Computed values

Calculations on orthorhombic ordered Mg3Ta0.5Nb0.5N3 (Amm2, No. 38) with PET-OMat-S (machine-learned potential) yield a volume of 13.3 Å^3/atom. Calculations on monoclinic O2Sn (C2/m, No. 12) with HSE yield a volume of 14.0 Å^3/atom. In experiments on O2Sn (P42/mnm), the volume is 11.91 Å³/atom (diffraction). With r2SCAN+SOC, we obtain for 1T-SiTe2 (P-3m1, No. 164) a volume of 29.5 Å^3/atom. With GGA-PBEsol, we obtain for tetragonal Pd2Ta (I4/mmm, No. 139) a volume of 15.5 Å^3/atom. When Pd2Ta (Immm) is measured, the volume is 15.36 Å³/atom (diffraction). With PET-OMAD-S (machine-learned potential), we obtain for hexagonal Ag4PdSr (P-6m2, No. 187) (-1% biaxial strain in the (10-10) plane) a volume of 19.9 Å^3/atom. Calculations on GaAlB2N4 (R3m) (+1% biaxial strain in the (0001) plane) with LAK yield a volume of 8.7 Å^3/atom. Calculations on Ga3AlP2Sb2 (R3m) (+1.2% uniaxial strain along [11-20]) with r²SCAN yield a volume of 24.7 Å^3/atom. With r2SCAN+SOC, we obtain for orthorhombic AlV5 (Cmmm, No. 65) a volume of 13.6 Å^3/atom.